First-principles data

AlTaO4 (space group P2/c); r2SCAN; volume per atom 10 Å3/atom [measured: AlTaO4 (C2/m): volume 11.73 Å³/atom (diffraction)]